Calculated properties

Q: What does PBE give for SnGeSi4O12 in #5 (+2% (001) biaxial strain, out-of-plane dimension fixed) (remark: doubtful)?
A: The harmonic average of the effective mass of holes over crystal directions is 3.382 m₀.

Q: What does PET-OMat-S (machine-learned potential) give for KBaAu2Al2 in Cm (remark: without LO-TO splitting)?
A: The maximum zone-center phonon frequency (no LO-TO splitting) is 250 cm-1.

Q: What does SevenNet-l3i5 (machine-learned potential) give for tetragonal GeO2 (uniaxially strained by +1.6% along [100], zero transverse strain)?
A: The lowest optical-branch frequency at the BZ center (negative for an imaginary mode) is 162.6 cm-1.

Q: What does SevenNet-l3i5 (machine-learned potential) give for HfCo5NiGe6 in #35 (uniaxial strain ∥ [100]: +2.25%)?
A: The strain energy per atom is 3.245 meV/atom and the uniaxial tensile stress (negative in compression) is 3.453 GPa.

Q: What does PBE give for KLaPdO3 in #12 (under biaxial strain of +0.8% in the (010) plane)?
A: The strain energy per atom is 0.717 meV/atom and the mean biaxial stress (tension positive) is 1.071 GPa.

Task: estimate the PBE result for NaInO2 in #166 (under biaxial strain of +1.6% in the (0001) plane).
Answer: ε_⊥ (normal to the (0001) plane) -0.891 %

Q: What does PBEsol give for L12 SnPt3?
A: The atomic volume is 16.1 A^3/atom.
In the lab, it shows a volume of 16.00 Å³/atom (diffraction).

Task: estimate the PET-OMAD-S (machine-learned potential) result for Cs2TlBiBr6 in #123 (ordered P4/mmm structure with 67% unlike-atom pairs).
Answer: configurational energy (Fm-3m ordering taken as zero) 38.89 meV/atom

Q: What does RPBE give for MnSbO3 in R3m (-3% biaxial strain in the (0001) plane)?
A: The net magnetic moment μ is 0.80 μ_B/atom.

Task: estimate the PET-OMAD-S+D3(BJ) (machine-learned potential) result for OsGe in P213 (-0.8% biaxial strain in the (111) plane).
Answer: strain energy per atom 2.236 meV/atom and mean biaxial stress (tension positive) -3.139 GPa

Task: estimate the r²SCAN result for TaNb2Ru9 in #65 (under biaxial strain of -0.8% in the (100) plane).
Answer: density of states N(E) averaged over approximately E_F ± 0.4 eV 1.064 states/eV per atom, strain energy per atom 3.608 meV/atom and mean biaxial stress (tension positive) -4.647 GPa

Q: What does PBE give for Ti3Sn in #221 (uniaxial strain ∥ [001]: +0.75%)?
A: The lowest optical-branch frequency at the BZ center (negative for an imaginary mode) is 152.7 cm-1.

Task: estimate the PBEsol result for a sheet of HfTaSe2Te2 (+1% uniaxial strain along a shortest lattice vector).
Answer: resulting in-plane strain in the transverse direction -0.227 %

Q: What does PBE+D3(BJ) give for W2S3Se in #156 (remark: without LO-TO splitting)?
A: The maximum zone-center phonon frequency (no LO-TO splitting) is 430 cm-1.

Q: What does Stillinger-Weber (force field) give for a sheet of WSSe (-0.75% biaxial strain in its plane)?
A: The strain energy per atom is 1.591 meV/atom and the average in-plane stress (tensile positive) is -1.167 N/m.

Task: estimate the PET-OMat-S+D3(BJ) (machine-learned potential) result for LuNiP in #216.
Answer: polycrystalline P-wave velocity 5.109 km/s, polycrystalline shear wave velocity 2.852 km/s and Debye temperature (elastic) 374.8 K

Q: What does LDA give for GeSi4 in #12 (uniaxial strain ∥ [010]: +3%)?
A: The effective mass of electrons is 0.30 m₀.

Task: estimate the PBE result for MoCoCu2 in #38 (uniaxially strained by +3% along [100], zero transverse strain).
Answer: net magnetic moment μ 0.12 μ_B/atom

Task: estimate the WC result for MgTe in #186.
Answer: harmonic average of the effective mass of holes over crystal directions 0.451 m₀

Task: estimate the PBEsol result for Ta5N6 in #193.
Answer: ΔH_f -1.33 eV/atom

Task: estimate the PBE result for InAlAsSb in Pmm2 (remark: doubtful: the gap is so narrow that the bands may be crossed or inverted).
Answer: computed E_g^dir 0.094 eV

Task: estimate the r²SCAN result for Nb3AlC2 in P63/mmc (+1% biaxial strain in the (0001) plane).
Answer: cell parameter a 3.147 Å, lattice parameter c 19.05 Å, mass per unit volume 6.701 g/cm3, average nearest-neighbor distance ⟨d_NN⟩ 2.312 Å, shortest C nearest-neighbour distance 2.188 Å and longest C bond length in the first coordination shell 2.244 Å

Q: What does PBEsol give for Mg2C in Fm-3m (-3.6% uniaxial strain along [001])?
A: The atomic volume is 12.8 A^3/atom.

Q: What does PBE give for BaSrNI in #160?
A: The effective mass of electrons is 0.54 m₀.